Tl2Te3 (C2/c) / G₀W₀@HSE06 / minimum direct G0W0 band gap (HSE06 starting point): 1.29 eV / excess of the smallest direct quasiparticle bandgap over the fundamental one in one-shot GW from HSE06: 0.10 eV; vs measured: band gap = 0.68 eV
InZnAsSe (R3m) / G₀W₀@HSE06 / minimum direct G0W0 band gap (HSE06 starting point): 1.39 eV / excess of the smallest direct quasiparticle bandgap over the fundamental one in one-shot GW from HSE06: 0.00 eV
Ba2TeF2 (I4/mmm) / G₀W₀@HSE06 / minimum direct G0W0 band gap (HSE06 starting point): 4.32 eV / excess of the smallest direct quasiparticle bandgap over the fundamental one in one-shot GW from HSE06: 0.03 eV
Al₂SbP (I4̄2d) / G₀W₀@HSE06 / minimum direct G0W0 band gap (HSE06 starting point): 2.17 eV / excess of the smallest direct quasiparticle bandgap over the fundamental one in one-shot GW from HSE06: 0.00 eV
Ga₄GeO₇ (Pmn2₁) / G₀W₀@HSE06 / minimum direct G0W0 band gap (HSE06 starting point): 5.90 eV / excess of the smallest direct quasiparticle bandgap over the fundamental one in one-shot GW from HSE06: 0.26 eV
anti-Ruddlesden-Popper Sr₄P₂O (I4/mmm) / G₀W₀@HSE06 / minimum direct G0W0 band gap (HSE06 starting point): 2.63 eV / excess of the smallest direct quasiparticle bandgap over the fundamental one in one-shot GW from HSE06: 0.06 eV
Bi₂LaO₄Br (P4/mmm) / G₀W₀@HSE06 / minimum direct G0W0 band gap (HSE06 starting point): 3.30 eV / excess of the smallest direct quasiparticle bandgap over the fundamental one in one-shot GW from HSE06: 0.60 eV
BaLaF5 (C2/c) / G₀W₀@HSE06 / minimum direct G0W0 band gap (HSE06 starting point): 11.53 eV / excess of the smallest direct quasiparticle bandgap over the fundamental one in one-shot GW from HSE06: 0.03 eV
Th2N2Te (I4/mmm) / G₀W₀@HSE06 / minimum direct G0W0 band gap (HSE06 starting point): 2.75 eV / excess of the smallest direct quasiparticle bandgap over the fundamental one in one-shot GW from HSE06: 0.17 eV
bismuth gallium sulfide BiGaS₃ (P2₁/m) / G₀W₀@HSE06 / minimum direct G0W0 band gap (HSE06 starting point): 2.94 eV / excess of the smallest direct quasiparticle bandgap over the fundamental one in one-shot GW from HSE06: 0.33 eV
potassium calcium iodide K₂Ca₃I₈ (C2/m), start: HSE06 / G₀W₀@HSE06 / minimum direct G0W0 band gap (HSE06 starting point): 6.71 eV / excess of the smallest direct quasiparticle bandgap over the fundamental one in one-shot GW from HSE06: 0.04 eV
magnesium zinc telluride Mg₂ZnTe₃ (Cmc2₁), start: HSE06 / G₀W₀@HSE06 / minimum direct G0W0 band gap (HSE06 starting point): 3.73 eV / excess of the smallest direct quasiparticle bandgap over the fundamental one in one-shot GW from HSE06: 0.00 eV
Ca5Al2Sb6 (Pbam) / G₀W₀@HSE06 / minimum direct G0W0 band gap (HSE06 starting point): 0.90 eV / excess of the smallest direct quasiparticle bandgap over the fundamental one in one-shot GW from HSE06: 0.00 eV; vs measured: optical gap = 0.65 eV (Ca5Ga2As6 type, optical absorption)
MgGeAs2 (I-42d) / G₀W₀@HSE06 / minimum direct G0W0 band gap (HSE06 starting point): 1.85 eV / excess of the smallest direct quasiparticle bandgap over the fundamental one in one-shot GW from HSE06: 0.00 eV
red zinc diphosphide / G₀W₀@HSE06 / minimum direct G0W0 band gap (HSE06 starting point): 2.58 eV / excess of the smallest direct quasiparticle bandgap over the fundamental one in one-shot GW from HSE06: 0.14 eV; vs measured: smallest direct gap = 2.46 eV (at an unstated temperature)
cesium silver aluminum fluoride Cs₂AgAlF₆ (R3̄m) / G₀W₀@HSE06 / minimum direct G0W0 band gap (HSE06 starting point): 7.85 eV / excess of the smallest direct quasiparticle bandgap over the fundamental one in one-shot GW from HSE06: 0.03 eV